We ran mBJ on tetragonal InGaO3 [I4/mcm] (at a pressure of 6 GPa) and found that its calculated direct band gap is 2.128 eV. In experiments on InGaO3 (β-Ga2O3 type, C2/m) at ambient pressure, the band gap is 3.3 eV (approximate).
When trigonal Sn2GeSe3 [P-3m1] (-3% biaxial strain parallel to (10-10)) is calculated with DFT-PBEsol, the lattice constant c is 9.809 Å, the ρ is 6.331 g/cc, the mean nearest-neighbour (NN) spacing is 2.852 Å, the minimum first-shell distance around Ge is 2.785 Å, the longest Ge bond length in the first coordination shell is 2.826 Å and the relative change in the (10-10) interplanar spacing is 3.068 %.
We ran DFT-PBEsol on C54 titanium disilicide [Fddd] (ε_biax = +1.5% in the (001) plane, all other strains zero) and found that its DOS within ~0.2 eV of EF is 0.376 states/eV per atom.
When rhombohedral nickelous oxide [R-3m] (+2.4% uniaxial deformation along [0001], cell otherwise fixed) is calculated with rigid-ion Morse (force field), the ΔE vs. the undeformed cell is 5.629 meV atom⁻¹ and the stress along the uniaxial loading direction (positive for tension) is 8.077 GPa.
When cotunnite hafnium(IV) oxide (-2% biaxial strain parallel to (010)) is calculated with SCAN, the calculated band gap is 4.23 eV. As measured, unstrained HfO2 (monoclinic, P21/c) has a band gap of 5.7 eV.
When monoclinic TiPt3Si4 [Pm] is calculated with DFT-PBEsol (remark: doubtful: it includes the strain energy of another functional's geometry), the ΔHf is -0.65 eV atom⁻¹.
We ran PET-OMAD-S (machine-learned potential) on orthorhombic InGa2P3 [Cmc21] (ε_[100] = +1%, uniaxial) and found that its ΔE vs. the undeformed cell is 0.680 meV atom⁻¹ and its stress along the uniaxial loading direction (positive for tension) is 1.009 GPa.
When hexagonal ordered ScGa0.5Al0.5O3 [P-6m2] is calculated with DFT-PBEsol, the length of lattice vector a is 3.257 Å, the lattice constant c is 11.62 Å, the ρ is 4.397 g/cc, the mean nearest-neighbour (NN) spacing is 1.939 Å, the minimum first-shell distance around O is 1.856 Å and the longest O bond length in the first coordination shell is 2.129 Å.
When monoclinic WSeTe [Pm] is calculated with PBE+D3(BJ), the ρ is 9.426 g/cc, the mean nearest-neighbour (NN) spacing is 2.636 Å, the length of lattice vector a is 6.095 Å, the cell parameter along the b axis is 3.369 Å, the lattice constant c is 13.46 Å and the angle β between the conventional lattice vectors a and c is 95.23 °.
When Mg3CdZn2Se6 [P3m1] is calculated with PBEsol+D3(BJ), the calculated band gap is 1.17 eV.
When trigonal CaAl2Si2 [P-3m1] (+1% biaxial strain parallel to (0001)) is calculated with DFT-r2SCAN (remark: without LO-TO splitting), the maximum zone-center phonon frequency (no LO-TO splitting) is 374 cm^-1.
When hexagonal ordered W0.125Mo0.875N [P-6m2] (ε_[1-100] = -3%, uniaxial) is calculated with DFT-PBE (remark: doubtful: the average over energy may be far from the value at the Fermi level itself, and can even change the other way), the DOS within ~0.4 eV of EF is 0.386 states/eV per atom.
When trigonal Ni2NBr [P3m1] is calculated with PW91, the volume is 14.6 Å³/atom.
We ran HSE03 on orthorhombic Nb7WCN5 [Amm2] and found that its calculated band gap is 0.00 eV.
We ran HSE06@PBE on tetragonal ordered In0.5Ga0.25Al0.25N [I-4] and found that its calculated band gap is 2.04 eV.
When monoclinic CoPtNi2Si4 [P21/m] (-0.8% biaxial strain parallel to (001)) is calculated with DFT-PBE, the length of lattice vector a is 5.200 Å, the cell parameter along the b axis is 3.354 Å, the lattice constant c is 11.74 Å, the ρ is 7.845 g/cc, the mean nearest-neighbour (NN) spacing is 2.310 Å and the minimum first-shell distance around Co is 2.296 Å.
When tetragonal Au2In [I4/mmm] is calculated with DFT-r2SCAN (remark: without LO-TO splitting), the maximum zone-center phonon frequency (no LO-TO splitting) is 149 cm^-1.
We ran r2SCAN+rVV10 on MnMg2S3 [I-4m2] and found that its magnetization M is 0.00 μB/atom.
When cubic lanthanum zirconium oxide [Fd-3m] is calculated with DFT-PBE (remark: doubtful), the hole effective mass (harmonic mean over directions) is 1.381 m_0.
We ran optB86b-vdW on hexagonal CoCd [P-6m2] (fixed CoZn cell) and found that its DOS within ~0.2 eV of EF is 1.206 states/eV per atom, its average Fermi velocity is 2.399 10⁵ m/s, its spin polarization ratio near the Fermi energy is -54.14 % and its max. atomic spin moment ms is 1.039 μB.
We ran DFT-PBE on CaCo2B2 [Fddd] and found that its magnetization M is 0.00 μB/atom.
We ran r2SCAN+D3(BJ) on hexagonal ordered W0.5Mo0.5SeTe [P-6m2] (ε_biax = +1.5% in the (0001) plane, all other strains zero) (remark: doubtful: the gap is so narrow that the bands may be inverted) and found that its me* is 0.61 m_0.
We ran DFT-PBE on monoclinic MnCoNi2 [C2/m] (remark: doubtful) and found that its ΔHf is 0.02 eV atom⁻¹.
We ran DFT-PBEsol on orthorhombic ordered PbHf0.5Ti0.5O3 [Pmm2] (remark: doubtful) and found that its me* is 1.02 m_0.
We ran DFT-PBEsol on tetragonal K3BaSe2Br [P4/mmm] (remark: doubtful) and found that its εs is 8.9.
When rhombohedral ordered Si1.5Ge1.5N4 [R3] (ε_[0001] = +4.5%, uniaxial) is calculated with DFT-r2SCAN, the ΔE vs. the undeformed cell is 28.49 meV atom⁻¹ and the stress along the uniaxial loading direction (positive for tension) is 19.10 GPa.
We ran r2SCAN+D3(BJ) on hexagonal ordered Mg0.5Zn0.5O [P-6m2] (ε_biax = -2.25% in the (10-10) plane, all other strains zero) and found that its calculated direct band gap is 2.700 eV. Experiment gives Mg0.5Zn0.5O (alloy, P63mc) a band gap of 4.5 eV (film).
When monoclinic SMoO6 [P21/m] is calculated with DFT-PBEsol, the volume is 12.8 Å³/atom. Measurements on SMoO6 (C2/c) find a volume of 14.02 Å³/atom (diffraction).
When tetragonal ordered MgS0.5Se0.5 [P-4m2] is calculated with DFT (LDA), the lowest Γ-point phonon frequency excluding acoustic modes (imaginary reported as negative) is 96.88 cm^-1.
When cubic CrRh3 [Pm-3m] is calculated with DFT-PBEsol (remark: without LO-TO splitting), the maximum zone-center phonon frequency (no LO-TO splitting) is 236 cm^-1.
When PbZnSe2 [R-3m] (-1.2% biaxial strain in the (0001) plane) is calculated with revPBE+D3(BJ), the ΔE vs. the undeformed cell is 1.773 meV atom⁻¹ and the avg. in-plane stress (+ = tension) is -1.176 GPa.
We ran DFT-PBE on monoclinic ordered Sn0.1Si0.4Ge0.5 [Cm] and found that its incompressibility is 66 GPa.